First-principles data

Compound	Symmetry	System	Method	Remark	Result	expt.
wurtzite GaN	P63mc	neutral Cu interstitial, 36-atom cell, Ga-rich	PET-OMat-S (machine-learned potential)	-	defect formation energy 4.59 eV	-
CsYCdSe3	Cmcm	-	HSE06@PBE	-	computed Eg 2.95 eV	optical gap = 2.54 eV (for light along the 11.1 Å axis, at an unstated temperature, by optical absorption, on a single crystal)
CsCl-type LiAg (110)	Pm-3m	11.2 Å film	r2SCAN	-	E_vac − EF 3.52 eV	-
Ti2NbN3	P-3m1	-	MACE-MPA-0 (machine-learned potential)	-	Hill shear modulus 143.9 GPa; E_VRH 366.7 GPa; C11 462.1 GPa; C12 164.6 GPa; C13 205.7 GPa; C33 364.6 GPa	-
HfTaRe	Imma	-	PBE	-	density of states within about 0.4 eV of the Fermi energy 0.484 states/eV per atom	-
B3 AlP (110)	-	7.7 Å film	HSE06	-	computed Eg 2.11 eV	bulk AlP (F-43m): band gap = 2.5 eV
Li4SSe	R-3m	Bi substituting for S, 1 in 4	PBEsol0	doubtful: the moment doesn't fit the electron count, so bands are partly filled on this k-mesh	computed largest gap near EF 1.294 eV; computed HOMO-LUMO gap 0.000 eV; net magnetic moment of the simulation cell (spin only) 0.749 Bohr magnetons; maximum local spin moment 0.283 Bohr magnetons	-
Li3Cl2I	I4/mmm	(110) surface, 11.0 Å film	r2SCAN	doubtful	average nearest-neighbour interatomic distance 2.522 Å; minimum distance between any two atoms 2.369 Å	-
Sn2GeSSe5	-	Bi(Sn) (next to 2 S and 4 Se) in a sheet, 1 in 6	r2SCAN	doubtful	E_vac − EF 6.17 eV	-
LiIO3	P63	-	WC	doubtful: it includes the strain energy of another functional's geometry	heat of formation -0.89 eV/atom	formation enthalpy = -120.31 kcal/mol, or -1.0434 eV/atom (298 K)
LaGd3Pt4Bi4	P-43m	-	PBE	-	heat of formation -1.02 eV/atom	-
GeBi2Se2Te2	R3m	nanosheet, 1 layer	HSE03	doubtful	ionisation energy 6.16 eV	-
fcc Co (110)	-	7.5 Å film	EAM (force field)	-	specific surface energy 2.59 J/m^2	Co (Fm-3m): mean surface energy = 2.282 J/m² (high temperature, near melting point)
Pd3Ga7	Im-3m	neutral Ga(Pd), 40-atom cell	LDA	-	density of states within about 0.4 eV of the Fermi energy 0.220 states/eV per atom	-
Nb2O5 (010)	Pmmn	19.5 Å film	PBEsol	-	ionisation energy 5.59 eV	Nb2O5 (phase not stated): ionisation energy = 7.79 eV
ZnInAlO4	Imma	-	SevenNet-l3i5 (machine-learned potential)	-	heat of formation -2.01 eV/atom	-